Simulation summary

Ag$_3$NbSe$_2$S$_2$ [Cmm2, no. 35], n-type carriers / r2SCAN + spin-orbit coupling / Seebeck coefficient α for a doping density of 1e+18/cm³ at 600 K -707 μV K⁻¹ / Seebeck coefficient α for a doping density of 1e+19/cm³ at 600 K -508 μV K⁻¹ / Seebeck coefficient α for a doping density of 1e+20/cm³ at 600 K -311 μV K⁻¹ / Seebeck coefficient α for a doping density of 1e+21/cm³ at 600 K -122 μV K⁻¹
BaCr(PO$_4$)$_2$ [C2/m, no. 12] / HSE06 hybrid DFT / high-frequency dielectric constant 3.66 / index of refraction (n) 1.91 / birefringence Δn 0.313 / reflectivity below the band gap 0.098 / electronic contribution to the polarizability 17.8 Å³ per formula unit
CuMg$_2$V$_2$O$_8$ [P2$_1$/c, no. 14] / r2SCAN meta-GGA / avg. on-site spring constant k of Cu 199 N/m / avg. on-site spring constant k of Mg 154 N/m / avg. on-site spring constant k of V 761 N/m / avg. on-site spring constant k of O 247 N/m
Cu5Si [Cmmm] / r2SCAN meta-GGA / phonon free energy at 50 K 33 meV per atom / phonon free energy at 100 K 30 meV per atom / phonon free energy at 200 K 14 meV per atom / phonon free energy at 298 K -14 meV per atom / phonon free energy at 600 K -140 meV per atom / phonon free energy at 1000 K -367 meV per atom
K$_2$Au$_2$P$_2$Se$_6$ [C2/m, no. 12] / HSE06 + spin-orbit coupling / relaxation-time-normalized electrical conductivity of the undoped crystal along its most conductive axis at 900 K 0.00040 ×10¹⁸ per Ω m s / σ$_2$/τ (undoped, 900 K) 0.00014 ×10¹⁸ per Ω m s / smallest eigenvalue of the σ/τ tensor at zero doping and 900 K 8.2e-05 ×10¹⁸ per Ω m s
BiCo2BP2O10 [P21/m] / r2SCAN+U / one-dimensional rms displacement of Bi atoms at 0 K 0.031 Å / one-dimensional rms displacement of Co atoms at 0 K 0.041 Å / one-dimensional rms displacement of B atoms at 0 K 0.050 Å / one-dimensional rms displacement of P atoms at 0 K 0.038 Å / one-dimensional rms displacement of O atoms at 0 K 0.055 Å
BaSc2S4 [Pnma], at 600 K / r2SCAN meta-GGA / κ-weighted median phonon group velocity for transport along the most conductive direction 1.8 km/s / median phonon lifetime (heat-carrying modes, κ$_{max}$ direction) 2.8 ps
GaAlTe3 [Cc], electrons / r2SCAN + spin-orbit coupling (remark: The undoped crystal's own electrons and holes change the coefficient by 10 μV/K or more up to 10¹⁸ per cm³ at 900 K, and the second set's often at heavier doping and lower temperature too. Those values hang on the gap, and on giving electrons and holes the same relaxation time. r2SCAN usually makes a gap too narrow. HSE06 gives these bands a gap of 1.23 eV) / Seebeck coefficient α for a doping density of 1e+18/cm³ at 600 K -482 μV K⁻¹ / Seebeck coefficient α for a doping density of 1e+19/cm³ at 600 K -288 μV K⁻¹ / Seebeck coefficient α for a doping density of 1e+20/cm³ at 600 K -126 μV K⁻¹ / Seebeck coefficient α for a doping density of 1e+21/cm³ at 600 K -58 μV K⁻¹
Na$_3$GeTe$_3$ [P2$_1$/c, no. 14] / r2SCAN+rVV10 / Te rms displacement from equilibrium along a, ⟨u_a²⟩^(1/2), at 298 K 0.157 Å / u$_{rms}$(Te) along b at 298 K 0.163 Å / u$_{rms}$ of Te along c at 298 K 0.170 Å
Mg$_4$HgS$_5$ [R3m, no. 160], at a temperature of 300 K / r2SCAN meta-GGA / frequency at 50% cumulative lattice thermal conductivity for 100 nm grains 112 cm-1 / frequency at 90% cumulative lattice thermal conductivity for 100 nm grains 182 cm-1
Y2CuAuO4 [P-6m2], at 300 K / r2SCAN meta-GGA / 50% thermal conductivity accumulation frequency 47 cm-1 / 90% thermal conductivity accumulation frequency 182 cm-1
SrCaLaSbO$_6$ [Pc, no. 7] / r2SCAN meta-GGA (remark: signs depend on the cell's orientation) / second harmonic generation (SHG) coefficient d$_{32}$ 1.98 pm/V / second harmonic generation (SHG) coefficient d$_{31}$ -1.98 pm/V / second harmonic generation (SHG) coefficient d$_{11}$ -1.33 pm/V / second harmonic generation (SHG) coefficient d$_{13}$ 0.89 pm/V / second harmonic generation (SHG) coefficient d$_{12}$ 0.75 pm/V / second harmonic generation (SHG) coefficient d$_{33}$ 0.26 pm/V
α-MgH2 [P42/mnm], at 600 K / r2SCAN meta-GGA / frequency at 50% cumulative lattice thermal conductivity for 100 nm grains 174 cm-1 / frequency at 90% cumulative lattice thermal conductivity for 100 nm grains 562 cm-1
GaSb [P42/mnm] / r2SCAN+rVV10 (remark: has imaginary modes; without LO-TO splitting) / ω$_{max}$(Γ) 239 cm-1; vs lab value: GaSb (zinc blende, F-43m): highest zone-centre phonon 225.6 cm⁻¹ (Raman scattering)
MoCoP$_2$ [P6$_3$/mmc, no. 194] / r2SCAN meta-GGA / Co–P nearest-neighbor distance 2.25 Å / Mo–P nearest-neighbor distance 2.47 Å
Rb$_2$Ba$_3$Cu$_2$Sb$_2$S$_{10}$ [C2/m, no. 12] / r2SCAN and r2SCAN+rVV10 / high-frequency dielectric constant 5.60 / ionic contribution to the dielectric constant 6.45 / index of refraction (n) 2.37 / birefringence Δn 0.318 / reflectivity below the band gap 0.165 / electronic contribution to the polarizability 70.1 Å³ per formula unit
In$_2$TeS$_2$ [I4$_1$md, no. 109] / r2SCAN and r2SCAN+rVV10 / static dielectric constant 8.3
Cu2ZnHfS4 [I-42m], at 300 K / r2SCAN meta-GGA / grain-interior phonon thermal conductivity parallel to a at 100 nm grain size 2.4 W m⁻¹ K⁻¹ / κ$_L$ ∥ b (within one 100 nm grain) 2.4 W m⁻¹ K⁻¹ / lattice thermal conductivity κ$_L$ of an individual 100 nm crystallite along the c axis 2.1 W m⁻¹ K⁻¹
LiSrBi [Pnma, no. 62], n-type carriers / r2SCAN + spin-orbit coupling (remark: The undoped crystal's own electrons and holes change the coefficient by 10 μV/K or more up to 10¹⁸ per cm³ at 600 K and up to 10¹⁹ at 900 K, and the second set's often at heavier doping and lower temperature too. Those values hang on the gap, and on giving electrons and holes the same relaxation time. r2SCAN usually makes a gap too narrow. HSE06 gives these bands a gap of 0.50 eV) / Seebeck coefficient α for a doping density of 1e+18/cm³ at room temperature -479 μV K⁻¹ / Seebeck coefficient α for a doping density of 1e+19/cm³ at room temperature -286 μV K⁻¹ / Seebeck coefficient α for a doping density of 1e+20/cm³ at room temperature -133 μV K⁻¹ / Seebeck coefficient α for a doping density of 1e+21/cm³ at room temperature -40 μV K⁻¹
BaSr$_2$Te$_3$ [P$\bar{3}$m1, no. 164] / r2SCAN+rVV10 / volume per atom 39.0 Å³/atom
MgZnTi2O6 [R3], at 600 K / r2SCAN meta-GGA / median phonon MFP for thermal transport 19 nm / median heat-carrier speed 4.1 km/s / median phonon lifetime (heat-carrying modes) 3.6 ps
Ba$_2$MnTiS$_6$ [R$\bar{3}$m, no. 166] / r2SCAN meta-GGA (remark: has imaginary modes; without LO-TO splitting) / ω$_{max}$(Γ) 378 cm-1
Al2SiO [I-42d], holes / HSE06 + spin-orbit coupling / peak relaxation-time-normalized power factor at 900 K with S at least 100 μV K⁻¹ in absolute value 41 ×10¹⁰ W/(m K² s)
LiNi$_2$P$_2$ [I4/mmm, no. 139] / r2SCAN meta-GGA / room-temperature resistivity 21.0 μΩ·cm